{"compound": "Bi2ScAlO6", "space_group": "R-3", "method": "DFT-PBEsol", "calculated smallest direct gap [eV]": 2.642}
{"compound": "GaBrI2", "space_group": "C2/m, #12", "system": "at a pressure of 3 GPa", "method": "OFR2", "calculated smallest direct gap [eV]": 2.413}
{"compound": "ZnAsSe2S", "space_group": "P-1, #2", "method": "HSE06+D3(BJ)", "calculated smallest direct gap [eV]": 2.134, "hole mass (harmonic mean over directions) [m_e]": 0.700, "shear modulus (Hill average) [GPa]": 21.76, "Young's modulus (Hill average) [GPa]": 54.72, "Poisson's ratio (Hill average)": 0.257}
{"compound": "MgBe2SeS2", "space_group": "Cc, #9", "method": "r2SCAN+D4", "calculated smallest direct gap [eV]": 3.494}
{"compound": "Ge6SSeTe4", "space_group": "P3m1, #156", "system": "(0001) biaxial strain, ε = -3%", "method": "DFT-HSE06", "remark": "doubtful: the gap is so narrow that the bands may be crossed or inverted", "calculated smallest direct gap [eV]": 0.923}
{"compound": "RaP2O6", "space_group": "P-31m, #162", "system": "in the RaAs2O6 lattice", "method": "revPBE0", "calculated smallest direct gap [eV]": 6.257}
{"compound": "SrZnO2", "space_group": "Pnma", "measured": "SrZnO2 (Pnma): band gap 3.95 eV (nanostructure, optical absorption edge)", "method": "DFT-HSE06", "calculated smallest direct gap [eV]": 3.848}
{"compound": "β-vanadium pentoxide", "space_group": "P21/m, #11", "system": "+1.2% uniaxial strain parallel to [100]", "measured": "unstrained V2O5 (Pmmn): smallest direct gap 2.3 eV (powder, diffuse reflectance)", "method": "HSEsol", "calculated smallest direct gap [eV]": 3.200}
{"compound": "Mg4ZnCdS6", "space_group": "C2/m", "method": "DD-RSH-CAM", "calculated smallest direct gap [eV]": 3.215}
{"compound": "BeZnTe2", "space_group": "Pmc21, #26", "method": "DFT-HSE06", "calculated smallest direct gap [eV]": 2.716, "hole mass (harmonic mean over directions) [m_e]": 0.346}
{"compound": "YAlIn2N4", "space_group": "P-42m, #111", "method": "RS-DDH", "calculated smallest direct gap [eV]": 2.376}
{"compound": "Ge3S2Se4", "space_group": "P-3m1, #164", "method": "DFT-HSE06", "remark": "doubtful", "calculated smallest direct gap [eV]": 0.884}